First-principles data

| crystal | symmetry | system | measured | theory | calculated energy band gap [eV] |
|---|---|---|---|---|---|
| ZrS3 (zirconium trisulfide) | - | 2D form | - | LDA | 1.06 |
| AsCe2N | - | thin (11-20)-oriented layer, ~8 Å thick, indexed on the ordered crystal's axes, outermost Ce replaced by Y | - | r2SCAN | 0.00 |
| orthorhombic BeBrCl | Ima2 | - | - | HSE06@PBE | 7.02 |
| orthorhombic LiGaO2 (lithium gallate) | Pna21 | (100) surface, d_slab = 10.8 Å | bulk LiGaO2 (orthorhombic, Pna21): band gap = 5.6 eV | HSE06 | 3.58 |
| tetragonal thallium monoselenide | I4/mcm | (101) surface, d_slab = 5.4 Å | bulk TlSe (I4/mcm): band gap = 0.74 eV (298 K) | PBE0@PBE | 2.19 |
| B3 aluminum antimonide | - | - | band gap = 1.58 eV (indirect) | HSE06@PBE | 1.76 |
| B27 titanium monosilicide | - | (100) surface, d_slab = 9.7 Å | bulk TiSi (Pnma): band gap = 0 eV (metallic, no gap) | PBEsol | 0.00 |
| BN | - | sheet | - | HSE06 | 5.60 |
| orthorhombic HfSi4Ti | Amm2 | (010) surface, d_slab = 5.4 Å | - | BLYP | 0.00 |
| CuPt-ordered InAlP2 | R3m | (11-20) surface, 6.1 Å film | Al0.5In0.5P (alloy, F-43m): smallest direct gap = 2.69 eV (film, 5 K) | HSE06 | 1.28 |
| tetragonal MoO5P | P4/n | - | - | PBEsol | 0.55 |
| rhombohedral GaS (gallium(II) sulfide) | R-3m | 2D form, 2-layer stack | GaS (3-layer polytype, R-3m): band gap = 2.55 eV (film, room-temperature photoluminescence) | HSE06@PBE | 2.95 |